Calculated properties

* PbCaHfSnO₆ (F-43m, No. 216): DFT (PBE) (remark: doubtful) mean electron effective mass 0.36 electron masses
* TiMoS4, sheet: DFT (PBEsol) work function 6.16 eV
* WMoTe4 (P-6m2), at 4.5 GPa: HSE06@PBE calculated smallest direct gap 1.395 eV
* B2 cobalt aluminide: PET-OMat-S (machine-learned potential) energy relative to the P2/m structure -177.9 meV/atom
* NbNiGe2Si2 (C2): DFT (PBE) formation energy 0.02 eV per atom
* wurtzite zinc oxide (P6₃mc, No. 186): DFT (PBE) (remark: without LO-TO splitting) highest zone-center phonon frequency 509 cm⁻¹ [expt.: highest zone-centre phonon 552 cm⁻¹ (the silent B1 mode, at 10 K, by inelastic neutron scattering, on a single crystal)]
* Pb₃TiF₁₀ (Pmmm, No. 47): GLLB-SC hole mass (harmonic mean over directions) 2.154 m_e
* Mo3Ni (Pm-3m): r2SCAN meta-GGA volume 14.3 Å³ per atom
* Nb₂AsP (Imm2, No. 44), uniaxially strained by +1.5% along [001]: DFT (PBE) (remark: doubtful) density of states within about 0.2 eV of the Fermi level 0.210 states/eV per atom
* KCuO (I4/mmm, No. 139): r2SCAN meta-GGA density 3.350 g/cm³, mean distance to the nearest neighbour 2.117 Å, lattice constant a 9.257 Å, lattice constant c 5.489 Å, mean distance from the K site to its 4 nearest neighbours 2.728 Å [expt.: a = 9.35, c = 5.44 Å (diffraction); KCuO (KAgO type, I-4m2): density 3.32 g/cm³ (X-ray density)]
* bcc nickel: DFT (PBEsol) density of states within about 0.2 eV of the Fermi level 1.684 states/eV per atom, mean Fermi velocity 2.637 10⁵ m/s, spin polarisation near the Fermi level -63.05 %, largest spin moment on one atom 0.579 μB [expt.: Ni (Fm-3m): ordered moment 0.62 μB (for Ni, neutron scattering)]
* ZnAl (Cm), +1% biaxial strain in the (001) plane, other dimensions held: DFT (PBE) mean distance to the nearest neighbour 2.815 Å, shortest distance from Zn to its first shell of neighbours 2.809 Å, longest distance from Zn to its first shell of neighbours 2.890 Å
* Sb₃GaSe₄Te₂, isolated sheet: HSE06@PBE (remark: doubtful) electron affinity 4.54 eV
* magnesium germanium nitride (R-3m, No. 166), uniaxially strained by -0.8% along [0001]: DFT (PBE) static dielectric constant 23.7
* GaAlN₂ (P3m1, No. 156), +2% (0001) biaxial strain: HSE06@PBE calculated band gap 3.67 eV
* TaTiRu₂ (P4/mmm, No. 123): DFT (PBEsol) formation energy -0.55 eV per atom
* NbTi5C2N2 (C2): WC density of states within about 0.2 eV of the Fermi level 0.619 states/eV per atom
* MgZnAsF (P-6m2, No. 187): HSE06 hybrid DFT calculated smallest direct gap 0.795 eV
* LaBiGa₂O₆ (I-42m, No. 121): SevenNet-l3i5 (machine-learned potential) formation energy -2.04 eV per atom
* CsCl-type ZrRu, under an applied pressure of 20 GPa: LDA+SOC calculated band gap 0.00 eV
* SnSi₃O₈ (C2, No. 5), uniaxially strained by -1.5% along [010]: DFT (PBEsol) volume 15.4 Å³ per atom
* Bi₄O₄Cl₃Br (Amm2, No. 38), -3% (001) biaxial strain: SevenNet-0+D3(BJ) (machine-learned potential) volume 18.9 Å³ per atom
* WMoN₂ (P-6m2, No. 187), -2% (0001) biaxial strain: DFT (PBE) (remark: without LO-TO splitting) highest zone-center phonon frequency 503 cm⁻¹
* Rb₂AgSb (Cmcm, No. 63), +0.8% (100) biaxial strain: DFT (PBEsol) longest distance from Ag to its first shell of neighbours 2.679 Å, strain normal to the (100) plane -0.341 %